First-principles data

Within r2SCAN, GeMn$_{3}$ in I4/mmm (-1% biaxial strain in the (100) plane) (remark: not the ground state) is found to have a lowest zone-centre optic mode frequency (negative when imaginary) of 177.0 cm^-1. CdH$_{6}$Sr$_{2}$ in Fm$\bar{3}$m was studied in r2SCAN (remark: without LO-TO splitting), where its highest optical phonon frequency at Γ equals 1314 cm^-1. Hf$_{2}$Rh in P$\bar{3}$m1 was studied in SevenNet-l3i5 (machine-learned potential), where its ΔH$_{f}$ equals -0.47 eV/atom. When Hf2Rh (Fd-3m) is measured, the formation enthalpy is -0.693 eV per atom (give or take 0.016). ordered Ga$_{0.5}$Al$_{0.5}$P$_{0.25}$Sb$_{0.75}$ in R3m was studied in MS-B86bl, where its V/N equals 27.5 A^3/atom. AgMgPtZr in F$\bar{4}$3m was studied in HSE06, where its V/N equals 18.0 A^3/atom. Within PBEsol, ordered Zr$_{0.75}$Ti$_{0.25}$CoSi in I4mm is found to have a V/N of 14.3 A^3/atom. Within PET-MAD-S 1.6 (machine-learned potential), Al2O3 in R3m (-1.5% biaxial strain in the (0001) plane) is found to have a strain energy per atom of 7.720 meV per atom and an average in-plane stress (tensile positive) of -9.409 GPa. Within HSE06, Ba$_{4}$ClSbTe$_{2}$ in I4/mmm is found to have a density ρ of 4.705 g/cc, a mean distance to the closest neighbouring atom of 3.449 Å, a unit cell dimension a of 6.956 Å, a c lattice constant of 14.03 Å and an average of the 6 shortest interatomic distances from the Cl site of 3.523 Å. IrTi$_{2}$V$_{2}$ in I4/mmm was studied in PBEsol, where its ΔH$_{f}$ equals -0.44 eV/atom. GeSi$_{5}$ in Imm2 (at 2 GPa) was studied in r2SCAN, where its unit cell dimension a equals 3.846 Å, its unit-cell edge length b equals 11.53 Å, its c lattice constant equals 5.434 Å, its density ρ equals 2.936 g/cc, its mean distance to the closest neighbouring atom equals 2.344 Å and its d$_{min}$(Ge–first shell) equals 2.375 Å. MoSe$_{4}$Sn in Cm was studied in r2SCAN+rVV10, where its unit cell dimension a equals 12.32 Å, its unit-cell edge length b equals 3.511 Å, its c lattice constant equals 6.570 Å, its density ρ equals 6.291 g/cc, its mean distance to the closest neighbouring atom equals 2.571 Å and its β angle of the conventional unit cell equals 99.87 °. BiLaNi in F$\bar{4}$3m was studied in PET-OMat-S (machine-learned potential), where its incompressibility equals 67 GPa. BiISr$_{2}$ in R$\bar{3}$m was studied in PBEsol, where its incompressibility equals 23 GPa. Sn$_{2}$Te$_{6}$Ti in C2/m was studied in rVV10, where its average of the 3 shortest interatomic distances from the Te site equals 2.987 Å. Within PBEsol, Ge$_{2}$N$_{2}$O in Cmc2$_{1}$ (-0.8% biaxial strain in the (001) plane) (remark: without LO-TO splitting) is found to have a highest optical phonon frequency at Γ of 883 cm^-1. Within PBEsol, AlCo$_{3}$Zr$_{2}$ in R$\bar{3}$m (remark: without LO-TO splitting) is found to have a highest optical phonon frequency at Γ of 438 cm^-1.